[r²SCAN+rVV10] tetragonal RbAlF4(100)/tetragonal CuGaS2(101) stack: work of separation = 0.369 J/m², shortest distance across = 2.00 Å, interface dipole = -1.45 eV
[r²SCAN+rVV10] tetragonal HfH2(101)/rhombohedral Sb(0001) stack: work of separation = 0.832 J/m², shortest distance across = 2.50 Å, contact potential = -0.456 eV
[r2SCAN] interface between CoMn and amorphous Al2O3 (remark: a learned potential made the glass; this method failed a lab check: effective work function on HfO₂): effective work function = 4.52 eV
[r²SCAN+rVV10] cubic Ta(110)/tetragonal Si3Ge(112) [diamond structure (110)] stack: shortest distance across = 2.46 Å, interface dipole = 0.123 eV
[r²SCAN+rVV10] P63/mmc AlTi4N3(0001) on Im-3m W(111): work of separation = 4.62 J/m², shortest distance across = 2.48 Å, contact potential = 0.627 eV
[HSE06 + spin-orbit coupling] In0.6875Al0.3125P–In0.9375Ga0.0625P heterointerface on a (001) InP substrate: electron barrier from the first layer into the second = -0.417 eV, hole barrier from the first layer into the second = -0.0524 eV, calculated first layer's gap = 1.83 eV, calculated second layer's gap = 1.36 eV
[r²SCAN+rVV10 with HSE06 band edges] cubic NaF(100)/cubic In2O3(100): valence offset (film less substrate) = -2.17 eV, conduction offset (film less substrate) = 4.07 eV
[r²SCAN+rVV10] Fm-3m Au(111) on P63/mmc WS2(0001) (remark: this method failed a lab check: work of separation): work of separation = 0.571 J/m²
[r²SCAN+rVV10 with HSE06 band edges] tetragonal TaAs(101) on a trigonal Ge3N4(10-10) substrate (remark: this method failed a lab check: a barrier's change between two metals on one substrate): electron barrier = 1.68 eV, hole barrier = 2.14 eV
[r²SCAN+rVV10 with HSE06 band edges] cubic LuNiSb(100)/cubic Si(100), fit 2: valence offset (film less substrate) = 0.453 eV, conduction offset (film less substrate) = -0.319 eV
[r²SCAN+rVV10 with HSE06 band edges] tetragonal ZnGeAs2(110)/cubic SrTe(100): valence offset (film less substrate) = 0.810 eV, conduction offset (film less substrate) = -0.367 eV
[r2SCAN] vanadium chromium silicide VCrSi4 (P2, #3): density = 4.93 g/cm³, energy above competing phases = 23 meV/atom, cohesive energy = 4.81 eV/atom, states at Fermi level = 0.28 per eV per atom
[r2SCAN] molybdenum telluride Mo3Te4 (R-3, #148): volume = 26.4 Å³ per atom [experiment: volume 24.94 Å³/atom (293 K, diffraction)]
[r2SCAN] intermetallic Zr2IrZn (P21/m, #11): shear modulus = 54 GPa, Young's modulus = 143 GPa
[r²SCAN+rVV10 with HSE06 band edges] trigonal AlPO4(10-10)/cubic C(110), fit 2: valence offset (film less substrate) = -3.27 eV
[r²SCAN+rVV10 with HSE06 band edges] P63/mmc Pt2B(0001) on P-3m1 Sm2O2Se(01-11) (remark: this method failed a lab check: a barrier's change between two metals on one substrate; 4f levels left out): electron barrier = 1.68 eV, hole barrier = 1.29 eV
[r²SCAN+rVV10] orthorhombic RuB2(110)/tetragonal ZnGa2S4(100) stack: shortest distance across = 1.83 Å, interface dipole = -0.296 eV
[r²SCAN+rVV10] bilayer with WSe2 on top of GaSe: binding energy = 14.6 meV/Å², spacing = 3.54 Å, interface dipole = 0.00941 eV
[r²SCAN+rVV10] double-layer CrI3: work of separation = 0.213 J/m², shear stiffness = 9.73 GPa/nm, gap between the layers' outermost nuclei = 3.53 Å
[r²SCAN+rVV10] cubic Ag(111)/cubic TmAu(111) stack: work of separation = 2.10 J/m², shortest distance across = 2.80 Å, contact potential = 0.830 eV
[HSE06 + spin-orbit coupling] Al0.5625Ga0.4375As0.9375P0.0625–Al0.1875Ga0.8125As heterointerface on a (001) GaAs substrate: electron barrier from the first layer into the second = -0.178 eV, hole barrier from the first layer into the second = -0.244 eV, calculated first layer's gap = 1.96 eV, calculated second layer's gap = 1.53 eV
[r²SCAN+rVV10] cubic Al(111)/cubic Li2O(111) stack (remark: this method failed a lab check: work of separation): work of separation = 0.559 J/m²
[r²SCAN+rVV10] Fm-3m Ag(100) on P4/nmm NaMgAs(001) (remark: this method failed a lab check: work of separation): work of separation = 0.647 J/m²
[r²SCAN+rVV10] cubic TmMg(110)/orthorhombic CaAg(010) stack, fit 2: work of separation = 1.51 J/m², shortest distance across = 2.84 Å, contact potential = 1.11 eV